| compound | symmetry | system | functional | remark | volume [Å³/atom] | measured |
|---|---|---|---|---|---|---|
| W2Ir3Co3 | Pm | - | PET-OMat-S (machine-learned potential) | - | 13 | - |
| TiBr2Cl | Amm2 | -0.5% isotropic strain within the (100) plane | r2SCAN+D3(BJ) | - | 26 | - |
| Ta4Pd | I4/m | - | DFT (r2SCAN) | - | 17 | - |
| InGaMgS4 | R3m | - | hybrid DFT (HSE06) | - | 22 | - |
| Ba2SrHf3O9 | P4/mmm | - | DFT (r2SCAN) | - | 14 | - |
| Ca2Ti2As2OCl2 | I4/mmm | +0.75% isotropic strain within the (001) plane | PET-OMat-S (machine-learned potential) | - | 20 | - |
| TaAu5 | P-62m | - | PET-OMat-S (machine-learned potential) | - | 18 | - |
| B20 MnSi | P213 | - | DFT (LDA) | doubtful | 11 | volume = 11.82 Å³/atom (diffraction) |
| Nb3ZnIn2 | P4/mmm | - | PET-MAD-S 1.6 (machine-learned potential) | - | 18 | - |
| ZrNiSi | P-62m | - | DFT-PBEsol | - | 15 | - |
| Zr5W3 | P4/mmm | - | DFT-PBEsol | - | 19 | - |
| AlP2N3 | P-3m1 | - | DFT (LDA) | - | 12 | - |
| Ca2HfNb3Ir4 | C222 | at p = 6 GPa | PET-OMat-S (machine-learned potential) | - | 20 | - |
| A7 P | R-3m | -0.5% uniaxial strain along [1-100] | rev-vdW-DF2 | - | 16 | unstrained P (Cmce): volume = 19.03 Å³/atom (293 K, diffraction) |
| Fe3PtNi4 | Pmmm | +0.5% strain applied along the [100] axis | EAM (force field) | - | 11 | - |
| Ti2MoGe2Si4 | C222 | +0.75% isotropic strain within the (100) plane | PET-OMAD-S (machine-learned potential) | - | 14 | - |
| Lu6CN2 | C2/m | - | DFT (r2SCAN) | - | 19 | - |
| CsGaCl3 | Pm-3m | - | DFT (r2SCAN) | - | 27 | - |
| L12 TiCo3 | Pm-3m | -1.5% uniaxial strain along [111] | DFT-PBEsol | doubtful | 11 | unstrained TiCo3 (Pm-3m): volume = 11.80 Å³/atom (diffraction) |
| NbAu | P4/mmm | +1% biaxial strain in the (001) plane | hybrid DFT (HSE06) | - | 17 | - |
| In2PbFeCl6 | R-3 | - | DFT (r2SCAN) | - | 28 | - |
| Ti2CGe MAX phase | P6_3/mmc | - | DFT-PBEsol | - | 13 | - |
| WGe2 | Pnma | - | SCAN | - | 15 | - |
| Pb2Hg3SnS6 | P3m1 | - | DFT-PBEsol | - | 23 | - |